[HSE06@PBE] alpha-CdSO4: calculated bandgap = 4.89 eV
[GW (G0W0@PBE)] ilmenite-type ZnSiO3 (R-3): calculated bandgap = 6.19 eV
[HSE06@PBE] ordered In0.5Ga0.5AlO3 (R3, #146), (0001) in-plane biaxial strain of -1.2%: calculated bandgap = 4.92 eV
[LDA+U] MnBr2 (C2/m, #12), +1.6% biaxial strain in (001), no Poisson relaxation: calculated bandgap = 3.23 eV; vs experimental value: MnBr2 (P-3m1): band gap = 4.4 eV (film, 1 layer, 1.7 K, scanning tunnelling spectroscopy)
[PBE+U] NiCoSrBaO5 (Pmmm, #47), under 2 GPa: calculated bandgap = 0.00 eV
[DFT (r2SCAN)] ordered ThPSe0.5S0.5 (P2_1/m, #11), under 4 GPa: calculated bandgap = 0.00 eV
[DFT (PBEsol)] TiHgK2Te4 (I-42m, #121), (001) in-plane biaxial strain of -4.5%: calculated bandgap = 0.86 eV
[HSE06@PBE] InSbNP (P3m1, #156): calculated bandgap = 0.76 eV